* ordered FrCs0.5K1.5Cl3 [#12]: rev-vdW-DF2 calculated E_g 4.45 eV
* Ca3V2O8 [#12]: HSE06 calculated E_g 5.17 eV; vs measured: Ca3V2O8 (R3c): optical gap = 3.55 eV (powder, UV-vis diffuse reflectance onset)
* Nb2Pt [#140]: optB88-vdW calculated E_g 0.00 eV; vs measured: Nb2Pt (P42/mnm): band gap = 0 eV (a metal, no gap)
* Ga7PAs6 [#119]: HISS calculated E_g 2.03 eV